CsH₆InLiRb in No. 156
functional: DFT (r2SCAN)
total (electronic + ionic) dielectric constant: 9.8

Ga₂MgN₄Si in No. 121
functional: DFT (PBEsol)
computed E_g^dir: 2.995 eV

BaLiSb in No. 194
functional: MN15
average volume per atom: 31.7 Å³ per atom
experiment: volume 31.22 Å³/atom (293 K, diffraction)

KLuSe₂ in No. 164
functional: optB88-vdW
average volume per atom: 28.2 Å³ per atom